Simulation summary

We ran PBEsol on InAlO3 [R32] (remark: doubtful) and found that its hole mass (harmonic mean over directions) is 1.837 m_e.

We ran PBEsol on tetragonal Li2Ca [I4/mmm] (remark: doubtful) and found that its volume is 27 Å³ per atom. Experiment gives Li2Ca (Fd-3m) a volume of 28.94 Å³/atom (diffraction).